Computed values

indium gallium nitride (InGa3N4) [P6_3mc], neutral gallium self-interstitial, 48-atom supercell / HSE / computed maximum bandgap in the neighbourhood of the Fermi energy 1.736 eV / computed energy gap between occupied and unoccupied states 0.103 eV / net spin magnetic moment per cell 0.981 μB / maximum atom-resolved spin moment 0.096 μB; vs observed: InGa3N4 (alloy, P63mc): band gap 2.55 eV (film, 105 nm, 295 K, optical transmission)
GaBAs2(11-20) slab [R3m], d_slab = 3.7 Å / HSE06@PBE / valence band maximum below the vacuum level 5.83 eV
Li-Y-Bi compound Li3YBi2 [P-3m1] / GGA-PBE / D(E) averaged from about 0.4 eV below to about 0.4 eV above E_F 0.086 states/eV per atom
orthorhombic plumbous fluoride, gold-on-lead substitution, 1 of 8 replaced / GGA-PBE / lattice parameter a 6.655 Å / unit-cell edge length b 3.872 Å / unit cell dimension c 7.872 Å / average of the 7 shortest interatomic distances from the doping site 2.555 Å / atomic volume change ΔΩ/Ω_0 -0.002 %
FeSi-type RuSi [P213], (001) surface, 7.1 Å film / GGA-PBE / surface energy σ 2.13 J/m²
chalcopyrite BeSiAs2(110) slab, d_slab = 7.5 Å / GGA-PBEsol / surface energy σ 1.00 J/m²
Na3Li3Cl4Br2 [C2/m] / PET-MAD-S 1.6 (machine-learned potential) / θ_D from the mean sound velocity 297.3 K
HgGeSe2 [Pmn21], (100) surface, 5.9 Å film / GGA-PBEsol / surface energy σ 0.43 J/m²
niobium molybdenum selenide (NbMoSe4) [Cm] / rev-vdW-DF2 / formation energy from the elements -0.77 eV/atom
MnFe2Ni3 [Pmmm], (110) surface, 6.1 Å film / GGA-PBEsol / surface energy σ 2.41 J/m²
Hf2CN [Pmmn], (010) surface, 4.6 Å film / GGA-PBE / surface energy σ 1.76 J/m²
Cd5Se4Te [I-4m2] / MACE-MPA-0 (machine-learned potential) / bulk modulus 38 GPa
cubic trivanadium silicide, neutral vacancy on the vanadium sublattice, 32-atom supercell / AM05 (remark: doubtful) / D(E) averaged from about 0.4 eV below to about 0.4 eV above E_F 1.090 states/eV per atom
GeSe2 (germanium(IV) selenide) [Fdd2], (010) facet, d_slab = 16.1 Å / GGA-PBE / electron affinity χ 4.68 eV
rock-salt hafnium(III) nitride(001) slab [Fm-3m], d_slab = 6.7 Å / PET-OMat-S (machine-learned potential) / surface energy σ 1.10 J/m²
Mo4SeS3Te4, sheet / HSE (remark: doubtful) / electron affinity χ 3.30 eV